| crystal | symmetry | system | method | result | experiment |
|---|---|---|---|---|---|
| Cd3Mg2SeTe4 | Cm | ε_[010] = +3%, uniaxial | DFT (PBE) | electron band mass 0.11 m_e | - |
| Mn3AsO4F3 | R3 | - | PBE+U | magnetization M 0.00 μB/atom | - |
| SrCsBr3 | P1 | - | revPBE+D3(BJ) | electron band mass 0.38 m_e | - |
| MnSiO4 | Cmmm | +1% biaxial (001) strain at constant perpendicular cell length | DFT (PBE) | mean NN distance 1.826 angstrom; shortest Mn–neighbor distance in the first coordination shell 1.877 angstrom; maximum distance from Mn to its first-shell neighbors 1.965 angstrom | - |
| Ni20PrSm2P6 | Fm-3m | - | DFT (PBE) | a-axis lattice constant 11.38 angstrom | - |
| HfTiB2 | P21/m | -1% biaxial strain in the (001) plane | DFT (PBEsol) | electronic density of states near the Fermi level (within about 0.2 eV) 0.506 states/eV per atom | - |
| α-Cs3Sb2Cl9 | P321 | -1.5% biaxial strain in the (11-20) plane | BLYP | computed band-gap energy 2.40 eV | unstrained Cs3Sb2Cl9 (P321): optical gap = 2.86 eV (single crystal, 295 K, UV-vis absorption edge) |
| W2HfSi6 | C222 | - | optB86b-vdW | formation energy per atom -0.33 eV/atom | - |